DFT results

Q: What does LDA give for C3 Hf2 Pb3 Sn2 (R3m) (at 6 GPa)?
A: The mean density of states in a window of roughly ±0.2 eV centred on EF is 0.504 states/eV per atom.

Q: What does rev-vdW-DF2 give for Pt2 S1 Se1 Te2 (Pm) (+2% biaxial strain in the (001) plane)?
A: The mean density of states in a window of roughly ±0.2 eV centred on EF is 0.321 states/eV per atom, the E_strained − E_unstrained is 5.210 meV/atom and the mean in-plane stress σ∥ (positive = tensile) is 2.050 GPa.

Task: estimate the PBE result for LuGaGe (Imma) (on the lattice of LuGaSn).
Answer: mean density of states in a window of roughly ±0.2 eV centred on EF 0.540 states/eV per atom

In the lab, unstrained MnCo2Si (L21, Fm-3m) shows an ordered moment of 3.6 μB (for Mn).
Task: estimate the PBE result for L21 MnCo2Si (on the lattice of MnCo2Ge).
Answer: mean density of states in a window of roughly ±0.2 eV centred on EF 0.328 states/eV per atom, mean Fermi speed 4.956 10⁵ m/s, spin polarization ratio near the Fermi energy 99.15 %, highest spin magnetic moment among all atomic sites 3.055 Bohr magnetons, Drude plasma energy ħω_p averaged over directions 4.422 eV and product of resistivity and electron mean free path, averaged over directions 13.42 10⁻¹⁶ Ω m²

Experiment gives unstrained SrRuO3 (Pnma) an ordered moment of 1.4 μB (for Ru, neutron powder diffraction).
Task: estimate the LDA result for tetragonal SRO (I4/mcm) (+2.4% uniaxial strain along [110], other dimensions held).
Answer: mean density of states in a window of roughly ±0.2 eV centred on EF 0.828 states/eV per atom, spin polarization ratio near the Fermi energy -13.06 %, highest spin magnetic moment among all atomic sites 0.540 Bohr magnetons and uniaxial normal stress (compression negative) 6.350 GPa

Task: estimate the LDA (VWN) result for La1 Ni2 Si2 (I4/mmm) (at 3 GPa).
Answer: mean density of states in a window of roughly ±0.2 eV centred on EF 0.769 states/eV per atom

Q: What does vdW-DF2 give for N3 Nb1 Zr2 (I4/mmm) (+1.5% uniaxial strain along [001], other dimensions held)?
A: The mean density of states in a window of roughly ±0.2 eV centred on EF is 0.412 states/eV per atom.

Q: What does TPSS give for hexagonal close-packed osmium?
A: The mean density of states in a window of roughly ±0.2 eV centred on EF is 0.595 states/eV per atom and the mean Fermi speed is 7.889 10⁵ m/s.

Task: estimate the rev-vdW-DF2 result for Re2 S1 Se3 (Cm).
Answer: mean density of states in a window of roughly ±0.2 eV centred on EF 0.403 states/eV per atom

Q: What does LDA give for yttrium monochloride (R-3m) (remark: doubtful: the average over energy may be far from the value at the Fermi level itself, and can even change the other way)?
A: The mean density of states in a window of roughly ±0.2 eV centred on EF is 1.489 states/eV per atom.

Q: What does SCAN give for Ru3Pt (Imm2)?
A: The mean density of states in a window of roughly ±0.2 eV centred on EF is 1.021 states/eV per atom and the mean Fermi speed is 4.099 10⁵ m/s.

Task: estimate the LAK result for Ir1 Th1 Zn1 (P-62m).
Answer: mean density of states in a window of roughly ±0.2 eV centred on EF 0.635 states/eV per atom

Q: What does PBE+D3(BJ) give for Au5 Bi1 (R32)?
A: The mean density of states in a window of roughly ±0.2 eV centred on EF is 0.251 states/eV per atom.

Task: estimate the PBE result for B2 C2 Mn1 Rh3 (P-6m2) (-1.2% uniaxial strain along [0001]).
Answer: mean density of states in a window of roughly ±0.2 eV centred on EF 0.282 states/eV per atom

Task: estimate the LDA result for PbSiGe2 (P-4m2) (+1% biaxial strain in the (001) plane).
Answer: mean density of states in a window of roughly ±0.2 eV centred on EF 0.099 states/eV per atom, E_strained − E_unstrained 1.618 meV/atom and mean in-plane stress σ∥ (positive = tensile) 1.058 GPa

Task: estimate the BLYP result for FeCoPdMn (Pmmm).
Answer: mean density of states in a window of roughly ±0.2 eV centred on EF 1.606 states/eV per atom, mean Fermi speed 2.550 10⁵ m/s, spin polarization ratio near the Fermi energy 16.73 % and highest spin magnetic moment among all atomic sites 2.181 Bohr magnetons

Q: What does PBE give for C1 Ge4 Pb2 Si3 (R3m)?
A: The mean density of states in a window of roughly ±0.2 eV centred on EF is 0.206 states/eV per atom.

Task: estimate the PBE result for B2 nickel titanium.
Answer: mean density of states in a window of roughly ±0.2 eV centred on EF 1.422 states/eV per atom

Task: estimate the RPBE result for Cd1 Cu1 O2 (P4/mmm).
Answer: mean density of states in a window of roughly ±0.2 eV centred on EF 0.611 states/eV per atom and mean Fermi speed 3.318 10⁵ m/s

Q: What does PBE give for Ag1 Ga1 Re2 (P4/mmm)?
A: The mean density of states in a window of roughly ±0.2 eV centred on EF is 0.905 states/eV per atom and the mean Fermi speed is 4.403 10⁵ m/s.

Task: estimate the SCAN result for rhodium metal.
Answer: mean density of states in a window of roughly ±0.2 eV centred on EF 1.213 states/eV per atom and mean Fermi speed 6.441 10⁵ m/s

Q: What does r2SCAN give for Pb2 Se2 Te1 Zn1 (Immm)?
A: The mean density of states in a window of roughly ±0.2 eV centred on EF is 0.057 states/eV per atom.

Q: What does vdW-DF-cx give for Fe2Pt2Ni (I4mm)?
A: The mean density of states in a window of roughly ±0.2 eV centred on EF is 0.922 states/eV per atom, the spin polarization ratio near the Fermi energy is -33.76 % and the highest spin magnetic moment among all atomic sites is 2.808 Bohr magnetons.

Task: estimate the r2SCAN result for C1 Ge4 Si4 Sn1 (R3m) (at 4 GPa).
Answer: mean density of states in a window of roughly ±0.2 eV centred on EF 0.116 states/eV per atom